Cu2CdSiTe4 in Aem2 by B3PW91 => theoretical band gap 1.57 eV
CoPdAu2Sn4 in C2/m by DFT (r2SCAN) => shortest distance from Au to its first shell of neighbours 2.671 Å, longest distance from Au to its first shell of neighbours 2.930 Å
NbCu7 in Fm-3m by OFR2 (remark: doubtful: it includes the strain energy of another functional's geometry) => formation energy 0.23 eV/atom
Co4Au5In in P4/mmm by DFT (r2SCAN) (remark: doubtful: it relaxed to a cell whose proportions differ from the given one's by over 8%) => theoretical band gap 0.00 eV
ordered SnSe0.5Te0.5, freestanding sheet by HSE12s => electron affinity 3.28 eV
AgBi3O6 in P2/m by DFT-PBEsol => volume 15.0 Å³/atom
Ti3V2 in R-3m by MACE-MPA-0 (machine-learned potential) => lowest optical phonon at the zone centre (negative if imaginary) 92.56 cm⁻¹
Pb2AlTaO6 in P4/mmm by DFT-PBEsol (remark: doubtful) => electron effective mass 0.41 m_e
RuGe in C2/m, +1% uniaxial strain along [001] by PET-OMAD-S (machine-learned potential) => volume 14.9 Å³/atom
C4N4O4Ge in P2_1/c by r2SCAN+D3(BJ) => volume 14.0 Å³/atom
Pb3SeTe2 in Cmmm, at 8 GPa by hybrid DFT (HSE06) => theoretical band gap 0.00 eV
Y3GeS2 in C2/c by DFT (r2SCAN) => formation energy -1.97 eV/atom
Pt2NiCu5 in C2/m by EAM (force field) => lowest optical phonon at the zone centre (negative if imaginary) -74.48 cm⁻¹
YbMnIn5 in P4/mmm by MACE-MPA-0 (machine-learned potential) => volume 24.2 Å³/atom
LaMnNP in P4/nmm, spins alternating (001) planes by DFT-PBEsol => volume 14.5 Å³/atom
Zr2WRu3Si3 in Amm2, -1.5% biaxial strain in the (001) plane by SG4 => volume 14.7 Å³/atom
V3Ru2 in C2/m by r2SCAN+rVV10 => theoretical band gap 0.00 eV
HgTe in P4_2/mnm by HSE12 => theoretical band gap 0.26 eV [experiment: HgTe (F-43m): band gap 0 eV (a semimetal, at an unstated temperature)]
ScHSSe in Cmc21 by rev-vdW-DF2 => extinction coefficient at 193 nm 1.151
Li3PO4 in Pnma by DFT-PBEsol => volume 9.8 Å³/atom [experiment: volume 9.83 Å³/atom (diffraction)]
PbO2 in Pnma by DFT (r2SCAN) => volume 13.4 Å³/atom [experiment: PbO2 (P42/mnm): volume 13.87 Å³/atom (diffraction)]
Y3Zn2Ga in P-3m1 by hybrid DFT (HSE06) => theoretical band gap 0.00 eV
CH4N2Se in P2_12_12, at 1 GPa by HSE06+D3 => theoretical band gap 3.59 eV
HgMg7S6Se2 in P3m1 by DFT (r2SCAN) => shear modulus (Hill average) 19.38 GPa, Young's modulus (Hill average) 52.26 GPa, elastic constant C11 85.21 GPa, elastic constant C12 48.30 GPa, elastic constant C13 38.06 GPa